Calculated properties

kesterite-type Cu<sub>2</sub>ZnSnS<sub>4</sub> by r²SCAN+rVV10 => shear elastic modulus 32 GPa, Young's modulus E 84 GPa
monoclinic Li<sub>5</sub>Ti<sub>3</sub>O<sub>8</sub> [P2/m] by r²SCAN+U => calculated band gap 0.92 eV
tetragonal KCrOF<sub>2</sub> [P4/mmm] by GGA-PBE => mean atomic volume 13.2 Å^3/atom
orthorhombic TmAu [Cmcm] by GGA-PBEsol => density 13.82 g/cm3, density of states at the Fermi energy 0.67 per eV per atom
cubic LiBiS<sub>2</sub> [Fd-3m] by GGA-PBE => magnetic moment 0.00 μ_B/atom
monoclinic CsGeBr<sub>2</sub>Cl [Cm] by r²SCAN+rVV10 => magnetic moment 0.00 μ_B/atom
orthorhombic Na<sub>4</sub>CdS<sub>3</sub> [Imm2] by r2SCAN meta-GGA => magnetic moment 0.00 μ_B/atom
monoclinic (C<sub>6</sub>H<sub>8</sub>N<sub>2</sub>)(I<sub>2</sub>) [C2/m] by r²SCAN+D4 => formation enthalpy -0.01 eV per atom
monoclinic Al<sub>2</sub>SnTe<sub>4</sub> [C2/c] by r²SCAN+rVV10 => formation enthalpy -0.43 eV per atom
trigonal ZnBe<sub>2</sub>N<sub>2</sub> [P-3m1] by HSE06 hybrid DFT => calculated direct band gap 5.07 eV
Ba2Hg [P4/mmm] by r2SCAN meta-GGA => magnetic moment 0.03 μ_B/atom
YAu6Cd [P4/mmm] by GGA-PBE => bulk modulus 107 GPa
LaRuCdH6 [F-43m] by r2SCAN meta-GGA (remark: the magnetic order is undecided) => magnetic moment 0.07 μ_B/atom
rhombohedral CaMn(CO<sub>3</sub>)<sub>2</sub> [R-3] by GGA-PBEsol => frontier d-electron bandwidth W 1.25 eV, largest hopping integral in the frontier d bands 0.099 eV, spread of the on-site energies of the frontier d orbitals 0.91 eV
cubic CsNaGeF<sub>6</sub> [F-43m] by r2SCAN meta-GGA => density 3.72 g/cm3, decomposition energy (negative if stable) 54 meV atom⁻¹, cohesive energy of the solid 4.13 eV per atom
Li2Mn4CdP4 [Pm] by r2SCAN meta-GGA => density 3.88 g/cm3, decomposition energy (negative if stable) 11 meV atom⁻¹, cohesive energy of the solid 3.40 eV per atom
sulvanite-type Cu<sub>3</sub>TaSe<sub>4</sub> [P-43m] by r²SCAN+D4 => calculated band gap 1.77 eV; vs measured: band gap = 2.36 eV (powder, optical measurement)
CeCoNi4 [Cmmm] by r2SCAN meta-GGA => mean atomic volume 13.5 Å^3/atom
orthorhombic Sr(ClO<sub>3</sub>)<sub>2</sub> [Fdd2] by r²SCAN+rVV10 => formation enthalpy -0.84 eV per atom; vs measured: formation enthalpy = -766 kJ/mol, or -0.882 eV/atom (single crystal, 298 K)
hexagonal CuC<sub>2</sub>S<sub>2</sub> [P6/mmm] by r²SCAN+rVV10 => density 3.28 g/cm3, decomposition energy (negative if stable) 182 meV atom⁻¹, cohesive energy of the solid 5.09 eV per atom, density of states at the Fermi energy 0.22 per eV per atom
tetragonal Ti<sub>2</sub>CuAl<sub>5</sub> [P4/mmm] by r²SCAN, from the elastic constants => longitudinal sound velocity v<sub>l</sub> (polycrystalline average) 7.69 km/s, shear-wave speed in the polycrystal 4.69 km/s, elastic Debye temperature 625 K
triclinic K<sub>2</sub>C<sub>3</sub>O<sub>7</sub> [P1] by r2SCAN meta-GGA => mean atomic volume 14.5 Å^3/atom
orthorhombic K<sub>2</sub>HgS<sub>2</sub> [Pbcm] by r2SCAN meta-GGA => formation enthalpy -1.01 eV per atom
monoclinic Mn<sub>2</sub>VO<sub>5</sub> [C2/c] by r²SCAN+U => density 4.06 g/cm3
triclinic Ba<sub>6</sub>Hf<sub>4</sub>O<sub>13</sub>(OH)<sub>2</sub> [P1] by HSE06 hybrid DFT => calculated direct band gap 4.80 eV, density 7.28 g/cm3, decomposition energy (negative if stable) 30 meV atom⁻¹
Rb3Lu(PO4)2 [P-3m1] by HSEsol => calculated direct band gap 6.76 eV, density 4.72 g/cm3, decomposition energy (negative if stable) -34 meV atom⁻¹
tetragonal ScMn<sub>2</sub>Ni<sub>4</sub>Si<sub>2</sub> [I4/mmm] by r2SCAN meta-GGA => maximum local magnetic moment 3.65 μB, μ<sub>0M</sub> 0.00 T, abs(P(E<sub>F</sub>)) 0.0 %, energy advantage of parallel spin alignment over the best alternative arrangement -72 meV per magnetic atom
orthorhombic LiBa<sub>2</sub>ScO<sub>4</sub> [Cmc2<sub>1</sub>] by GGA-PBE => formation enthalpy -2.69 eV per atom
orthorhombic CeFeO<sub>3</sub> [Pnma] by r2SCAN meta-GGA => formation enthalpy -2.77 eV per atom
Heusler Co<sub>2</sub>MnSb by r2SCAN meta-GGA => bulk modulus 182 GPa
trigonal Ba<sub>3</sub>P<sub>2</sub>S<sub>8</sub> [P-3m1] by r²SCAN+rVV10 => mean atomic volume 25.3 Å^3/atom
Na2FeF6 [P42/mnm] by r²SCAN+U (remark: the magnetic order is undecided) => maximum local magnetic moment 3.29 μB, μ<sub>0M</sub> 0.39 T, energy advantage of parallel spin alignment over the best alternative arrangement -0.1 meV per magnetic atom